Computed values

formula, space group, system, observed, functional, remark, result
TlNO3, R3m, -, -, LC-ωPBE, -, theoretical band-gap energy 9.45 eV
Cs2RbWCl6, Fm-3m, -, -, DFT (PBEsol), without LO-TO splitting, highest optical phonon frequency at Γ 334 cm-1
SiO2, C222_1, at 6 GPa, "SiO2 (C2221): a = 5.034, b = 8.755, c = 8.212 Å (diffraction, on the paper's own axes); SiO2 (α-tridymite, C2221) at ambient pressure: density = 2.26 g/cm³", DFT (r2SCAN), -, a-axis lattice constant 4.508 angstrom; b-axis lattice constant 8.528 angstrom; c lattice constant 7.722 angstrom; theoretical density 2.688 g/cm^3; mean nearest-neighbour distance 1.600 angstrom; distance from oxygen to the closest atom in its first coordination shell 1.592 angstrom
famatinite-type In0.25Ga0.75N, -, -, -, PET-OMAD-S (machine-learned potential), -, volume 12.3 Å3/atom